crystal, symmetry, system, theory, result, measured
hexagonal bismuth selenoiodide (BiSeI), "P6₃mc, no. 186", -, rev-vdW-DF2, enthalpy of formation -0.57 eV/atom, "BiSeI (Pnma): formation enthalpy = -102.7 kJ/mol, or -0.3548 eV/atom (powder, 298 K, EMF of concentration cells)"
PbAt₂, -, "two-dimensional (2D) nanosheet, 2L, θ = 0°, At aligned over a deeper At atom", HISS+SOC, calculated min. direct gap 1.158 eV, -
orthorhombic niobium ruthenium oxide (NbRuO₄), "Pmn2₁, no. 31", 2/2 SL, SCAN+rVV10, electronic density of states near the Fermi level (within about 0.4 eV) 0.366 states/eV per atom, -
trigonal silver gold aluminum sulfide (AgAuAl₂S₄), "P3m1, no. 156", 2/2 SL, DFT-HSE06, enthalpy of formation -0.75 eV/atom, -